Simulation summary

* In2GaAlSb4 [P3m1], -1.2% biaxial strain in the (11-20) plane: SevenNet-0 (machine-learned potential) strain-induced change in total energy 1.678 meV/atom, mean in-plane normal stress in the tension-positive convention -0.676 GPa
* delta′-NbN [P63/mmc], +1% biaxial strain in the (0001) plane: PBEsol density of states N(E) averaged over approximately EF ± 0.2 eV 0.220 states/eV per atom, mean Fermi velocity ⟨vF⟩ 4.751 10⁵ m/s, strain-induced change in total energy 4.670 meV/atom, mean in-plane normal stress in the tension-positive convention 7.185 GPa
* Ru3SiGe4 [P3m1], -2.25% biaxial strain in the (0001) plane: r2SCAN volume per atom 17.3 Å³/atom
* monoclinic GeMnS2 [C2/m], (001) in-plane biaxial strain of -1.5%, no out-of-plane cell relaxation: LDA+U largest local magnetic moment (spin contribution) 4.350 μ_B
* GeBi2Te4, sheet: PBEsol ionization potential (IP) 5.25 eV
* trigonal Ga4In4SSe7 [P3m1], (0001) in-plane biaxial strain of +1.5%: r2SCAN+D3(BJ) harmonic mean of the directional hole effective masses 0.346 mₑ, strain-induced change in total energy 3.552 meV/atom, mean in-plane normal stress in the tension-positive convention 1.448 GPa
* monoclinic GeS4Se4Sn2Ti [C2], lattice parameters set to Sn2SiGeS4Se4 values: SCAN calculated lowest direct bandgap 1.355 eV
* monoclinic Ag3Cu3Sn2 [Pm]: PBE density of states N(E) averaged over approximately EF ± 0.2 eV 0.370 states/eV per atom
* tetragonal Br6CsRbSn2 [P4/mmm], (100) in-plane biaxial strain of +3%, no out-of-plane cell relaxation: r2SCAN (remark: doubtful) strain-induced change in total energy 11.09 meV/atom
* 2H-niobium disulfide: rev-vdW-DF2 wavenumber of the lowest-lying optical phonon at the Brillouin zone centre (negative if imaginary) 17.92 cm-1
* tetragonal Bi2Fe2Sr [I4/mmm]: rSCAN density of states N(E) averaged over approximately EF ± 0.2 eV 0.405 states/eV per atom, spin polarization around the Fermi energy -25.16 %, largest local magnetic moment (spin contribution) 2.797 μ_B
* hexagonal aluminum nitride (AlN) [P63/mmc]: HSE06 calculated band-gap energy 2.96 eV; vs measured: AlN (hexagonal): band gap = 6.2 eV (300 K, direct)
* monoclinic CdMgO4Pb2 [Pm], under +3.6% shear between [001] and [010]: HSE06@PBE calculated band-gap energy 2.96 eV
* RuFeTe4 [P2/m]: r2SCAN compression modulus 105 GPa
* tetragonal AuMg2Ni [P4/mmm]: PET-OMAD-S (machine-learned potential) (remark: doubtful: it relaxed to a cell whose proportions differ from the given one's by over 8%) volume per atom 15.5 Å³/atom
* monoclinic FeP2S6V [C2]: PBE largest local magnetic moment (spin contribution) 2.990 μ_B
* CsCl-type cesium bromide [Pm-3m]: LAK calculated band-gap energy 5.26 eV; vs measured: band gap = 7.3 eV (CsCl type, mostly low-temperature values)
* Nb2SSe3 [P3m1]: rVV10 density of states N(E) averaged over approximately EF ± 0.2 eV 0.931 states/eV per atom
* rhombohedral gallium(III) sulfide (Ga2S3) [R-3c], (0001) in-plane biaxial strain of +2.4%: PBE relative change in the (0001) interplanar spacing -1.494 %
* monoclinic HgMnTe2 [Cm]: PET-OMat-S+D3(BJ) (machine-learned potential) volume per atom 32.4 Å³/atom
* Lu2ScAl9 [P-3m1]: PET-MAD-S 1.6 (machine-learned potential) wavenumber of the lowest-lying optical phonon at the Brillouin zone centre (negative if imaginary) 85.02 cm-1
* cubic FeLa2O6Ti [Fm-3m]: HSE06 net magnetization 0.40 μ_B/atom
* cubic lithium oxide (Li2O) [Fm-3m], (001) in-plane biaxial strain of +3.6%: rigid-ion Morse (force field) (remark: without LO-TO splitting) ω_max(Γ) 513 cm-1; vs measured: unstrained Li2O (antifluorite, Fm-3m): highest zone-centre phonon = 520 cm⁻¹ (powder, Raman spectroscopy)
* Pt5SSe5Te4 [P3m1]: PBE (remark: doubtful: it includes the strain energy of another functional's geometry) formation enthalpy -0.29 eV atom⁻¹